Within RPBE, theta-CuAl2 (space group I4/mcm) (compare: structure) is found to have a volume in RPBE of 15.26 Å³ per atom and a formation energy in RPBE of -0.154 eV per atom. In the lab, it shows a volume of 14.96 Å³/atom (diffraction) and a formation enthalpy of -9.75 kcal/mol (298 K).
Within PBE, ZrCu4Sn (space group F-43m) is found to have a volume of 15.3 Å³/atom.